First-principles data

At the r²SCAN+rVV10 level, triclinic Hf₃S₄SeTe (space group P1, No. 1) shows a computed bandgap of 0.90 eV. According to hybrid DFT (HSE06), trigonal Ca₂O₃Sr (space group P3̄m1, No. 164) has a computed bandgap of 5.00 eV. At the DFT (r2SCAN) level, In2AlNAs2 (space group P3m1) (remark: without LO-TO splitting) shows a highest optical phonon frequency at Γ of 508 cm-1. At the DFT-PBEsol level, orthorhombic N₄NbTiZr₂ (space group Pmm2, No. 25) shows a ΔHf of -1.69 eV atom⁻¹. At the DFT-PBEsol level, monoclinic Al₂GaInP₂Sb₂ (space group P2, No. 3) (+2.4% biaxial strain in the (001) plane, other dimensions held) shows an E_strained − E_unstrained of 12.15 meV per atom and a mean biaxial stress (tension positive) of 3.013 GPa. At the SevenNet-0 (machine-learned potential) level, monoclinic AgAuNi₈ (space group P2/m, No. 10) shows a ΔHf of 0.15 eV atom⁻¹. According to DFT (r2SCAN), tetragonal CdO₃Sr₂ (space group I4/mmm, No. 139) has a bulk modulus K of 100 GPa. According to DFT (r2SCAN), rhombohedral C₄MoVW₂ (space group R3m, No. 160) has an average DOS within approximately ±0.2 eV of the Fermi level of 0.547 states/eV per atom. According to B3PW91, Cu3PS4 (space group Pmn21) (+1.6% biaxial strain in the (001) plane) has a computed bandgap of 2.58 eV. According to hybrid DFT (HSE06), Zr3STe5 (space group P3m1) has an average DOS within approximately ±0.2 eV of the Fermi level of 0.139 states/eV per atom. At the GFN1-xTB (tight binding) level, GaAlP2 (space group R3m) (remark: without LO-TO splitting) shows a highest optical phonon frequency at Γ of 371 cm-1. At the DFT-PBEsol level, cubic ordered Sc₀.₇₅Al₀.₂₅N (space group Pm3̄m, No. 221) (at 2 GPa) shows an atomic volume of 10.5 Å³ per atom. At the r²SCAN+rVV10+SOC level, orthorhombic B₄Nb₃ (space group Immm, No. 71) shows an atomic volume of 10.4 Å³ per atom. Measurements on it find a volume of 10.97 Å³/atom (diffraction). According to DFT-PBEsol, trigonal BeCdHgSe₃ (space group P3m1, No. 156) has a ΔHf of -0.42 eV atom⁻¹. According to r²SCAN+SOC, ZrTiW2N2 (space group Amm2) has an average DOS within approximately ±0.2 eV of the Fermi level of 0.613 states/eV per atom. At the HSE12 level, tetragonal Au₂Ti₃ (space group I4/mmm, No. 139) shows an atomic volume of 16.9 Å³ per atom. At the DFT-PBEsol level, rhombohedral Ir₂SrZn (space group R3̄m, No. 166) shows an in-plane ρλ product of 15.24 10⁻¹⁶ Ω m² and a ν (Hill average) of 0.331. According to rVV10, MoNbS2Se2 (space group P-6m2) (on the lattice of MoVS2Se2) has an average nearest-neighbor distance ⟨dNN⟩ of 2.518 angstrom and an avg. NN distance at the Nb site (6 neighbors) of 2.483 angstrom. At the HISS level, orthorhombic AcLuS₃ (space group Cmcm, No. 63) shows a computed direct gap Eg,dir of 2.660 eV, a hole effective mass mh* harmonically averaged over directions of 0.505 mₑ, a Voigt–Reuss–Hill shear modulus of 41.02 GPa, an E_Hill of 104.9 GPa, a ν (Hill average) of 0.278 and a longitudinal acoustic velocity (polycrystalline average) of 4.465 km s⁻¹. According to DFT-PBEsol, tetragonal MoZr₃ (space group P4/nmm, No. 129) has an atomic volume of 20.1 Å³ per atom. According to hybrid DFT (HSE06), orthorhombic Ga₃HfRh₆Zr₂ (space group Immm, No. 71) (at 2.5 GPa) has an average DOS within approximately ±0.4 eV of the Fermi level of 0.224 states/eV per atom. According to DFT-PBEsol, Li2InBS4 (space group I-4) has a CBM effective mass of 0.41 mₑ. At the DFT-PBEsol level, CeTeH (space group P63/mmc) shows an average DOS within approximately ±0.2 eV of the Fermi level of 2.352 states/eV per atom, a spin polarisation near the Fermi level of 96.03 %, a Voigt–Reuss–Hill shear modulus of 49.93 GPa, an E_Hill of 119.8 GPa, a single-crystal elastic constant C11 of 127.7 GPa and a single-crystal elastic constant C12 of 33.51 GPa. According to MGGAC, rhombohedral S₂Sb₂Te (space group R3m, No. 160) has a CBM effective mass of 0.51 mₑ. At the DFT (LDA) level, monoclinic AlAs₄BGaIn (space group Pm, No. 6) (at 6 GPa) shows a computed direct gap Eg,dir of 0.335 eV. According to PET-OMAD-S (machine-learned potential), orthorhombic ordered Hf₀.₅Zr₀.₅B (space group Amm2, No. 38) has a lowest ω_opt(Γ) (< 0 if imaginary) of 178.6 cm-1. At the r²SCAN+D3(BJ) level, monoclinic FH₂K₂Na (space group Cm, No. 8) (+1.2% biaxial strain in the (001) plane) shows a mean clamped-ion dielectric constant of 2.415 and a direction-averaged n(0) of 1.554. According to DFT (LDA), tetragonal AgMoZn₂ (space group P4/mmm, No. 123) has a computed bandgap of 0.00 eV. At the PET-OMAD-S (machine-learned potential) level, orthorhombic Ga₅N₄P (space group Imm2, No. 44) shows a θD from elastic constants of 537.2 K. According to DFT (LDA), tetragonal Au₂MgTa (space group P4/mmm, No. 123) has an atomic volume of 16.5 Å³ per atom. According to DSH, orthorhombic AuBrS₂ (space group C222₁, No. 20) has a computed direct gap Eg,dir of 1.958 eV. According to DFT-PBEsol, B2 YZn (space group Pm-3m) has an average DOS within approximately ±0.2 eV of the Fermi level of 1.141 states/eV per atom, a mean magnitude of the group velocity on the Fermi surface of 2.914 10⁵ m/s, a Voigt–Reuss–Hill shear modulus of 34.77 GPa, an E_Hill of 88.77 GPa, a single-crystal elastic constant C11 of 95.75 GPa and a single-crystal elastic constant C12 of 51.49 GPa. Measurements on it find a C11 of 99.7 GPa (single crystal, single-crystal measurement) and a C12 of 46.5 GPa (single crystal, single-crystal measurement).